Simulation summary

compound  symmetry  system  functional  remark  result  expt.
wurtzite MgTe  P63mc  +3% biaxial strain in the (0001) plane  LAK  -  calculated energy gap 2.89 eV  unstrained MgTe (β, wurtzite, P63mc): band gap 3.49 eV (direct)
Zr₂CN₄  No. 164  -  DFT (PBEsol)  -  harmonic mean of the directional hole effective masses 2.417 m0; polycrystalline shear modulus in the Voigt-Reuss-Hill approximation 33.19 GPa; modulus of elasticity (Hill average) 93.49 GPa; stiffness matrix element C11 229.9 GPa; stiffness matrix element C12 146.9 GPa  -
ordered In₀.₅Al₀.₅N  No. 156  uniaxial [1-100] strain of +1.6%, laterally clamped  DFT (r2SCAN)  -  average nearest-neighbor distance 1.958 Å; d_min(Al–first shell) 1.865 Å; longest center-to-vertex distance in the Al coordination polyhedron 2.011 Å  -
In5GaAs2Sb4  C2  +1.5% biaxial strain in the (001) plane  SOGGA  -  mean atomic volume 31.5 Å³/atom  -
NbPd₂  No. 71  -  rev-vdW-DF2  -  enthalpy of formation -0.43 eV atom⁻¹  -
Cs₄RbCuO₂Te  No. 123  -  evGW0@r2SCAN  -  calculated minimum direct band gap 1.972 eV  -
Co5Al2  R-3m  -  DFT (PBEsol)  -  calculated energy gap 0.00 eV  -
chalcopyrite CuGaTe₂  -  -  DFT (PBEsol)  -  enthalpy of formation -0.24 eV atom⁻¹  formation enthalpy -0.4358 eV/atom
BaCuSi  No. 194  -  DFT (r2SCAN)  -  mean atomic volume 25.2 Å³/atom  -
hexagonal Gd₂O₃  -  sheared by +3.38% between the [1-100] and [0001] axes  DFT-LDA  -  calculated energy gap 2.76 eV  unstrained Gd2O3 (Ia-3): band gap 5.4 eV (at an unstated temperature)
LaZnAl  No. 12  -  DFT (PBEsol)  -  enthalpy of formation -0.33 eV atom⁻¹  -
Ge2BiSbSe5  Cm  -  hybrid DFT (HSE06)  -  average electron effective mass 0.14 m0  -
In2Al5P3As4  R3m  -4.5% uniaxial strain along [0001], other dimensions held  DFT (r2SCAN)  -  energy relative to the unstrained structure 23.18 meV/atom; stress along the uniaxial loading direction (positive for tension) -7.209 GPa  -
Ba₂IrZnO₆  No. 225  -1% biaxial strain parallel to (001)  DFT (PBEsol)  not the ground state  maximum site-projected spin moment 1.081 Bohr magnetons; energy relative to the unstrained structure 1.529 meV/atom; avg. in-plane stress (+ = tension) -1.942 GPa  -
RbNaTeBr₆  No. 149  -  PBEsol+D4  -  direction-averaged optical dielectric constant 3.571; n_∞ (orientational average) 1.890; optical birefringence (extraordinary minus ordinary) -0.055  -
ordered Cd₀.₅Hg₀.₅Se  No. 122  -  HISS  -  calculated energy gap 0.98 eV  -